Computed values

Q: What does PBEsol+D3(BJ) give for SrTl2P2 (P63/mmc)?
A: The computed band gap is 0.00 eV.

Q: What does SOGGA give for Sr5Se4Te (I4/m)?
A: The formation energy from the elements is -1.93 eV atom⁻¹.

Task: estimate the optB88-vdW result for GaAl2Zn3Au3Ta3 (P-1) (remark: doubtful: it includes the strain energy of another functional's geometry).
Answer: formation energy from the elements -0.16 eV atom⁻¹

Task: estimate the r2SCAN+D3(BJ)-ATM result for C6H14N2 (P21/c) (ε_biax = +2.25% in the (001) plane, all other strains zero).
Answer: directionally averaged hole effective mass (harmonic mean) 2.455 m_0

Task: estimate the DFT (PBEsol) result for tetragonal SrZrO3 (I4/mcm) (at 3 GPa).
Answer: electron effective mass 0.70 m_0

Q: What does HSE06 hybrid DFT give for Ag2ZnSiS4 (Pc) (+3% uniaxial strain along [010])?
A: The computed smallest direct gap is 3.045 eV, the directionally averaged hole effective mass (harmonic mean) is 0.876 m_0, the strain energy per atom is 3.651 meV/atom and the longitudinal stress in uniaxial tension (+) or compression (−) is 1.810 GPa.
Measurements on unstrained Ag2ZnSiS4 (Pc) find an optical gap of 3.28 eV (at an unstated temperature, by diffuse reflectance spectroscopy).

Task: estimate the PET-OMAD-S (machine-learned potential) result for Sn2BAs (Cmcm).
Answer: average volume per atom 19.8 Å3/atom

Task: estimate the r2SCAN+D3(BJ) result for Pt3SnTe8 (C2/m).
Answer: D(E) averaged from about 0.4 eV below to about 0.4 eV above EF 0.338 states/eV per atom

Q: What does r2SCAN meta-GGA give for CuPdV3 (I4mm) (ε_biax = +1.5% in the (001) plane)?
A: The lattice parameter a is 3.067 Å, the cell parameter along the c axis is 14.24 Å, the density is 8.004 g/cc, the average distance from each atom to its closest neighbor is 2.581 Å, the minimum first-shell distance around V is 2.559 Å and the longest V bond length in the first coordination shell is 3.067 Å.

Task: estimate the DFT-LDA result for InCuBe2Te4 (I-42m).
Answer: electron effective mass 0.32 m_0

Q: What does HSE06 hybrid DFT give for Ga2BN2Sb (P3m1) (remark: doubtful: it includes the strain energy of another functional's geometry)?
A: The formation energy from the elements is -0.03 eV atom⁻¹.

Q: What does r2SCAN+D3(BJ) give for SbSe2 (C2/m) (+3% biaxial strain in the (001) plane)?
A: The strain energy per atom is 7.258 meV/atom and the average in-plane stress (tensile positive) is 1.316 GPa.